In experiments on HfO2 (P21/c), the volume is 11.53 Å³/atom (diffraction). r2SCAN meta-GGA gives hafnium(IV) oxide (Pbca) a volume of 11.5 Å³ per atom.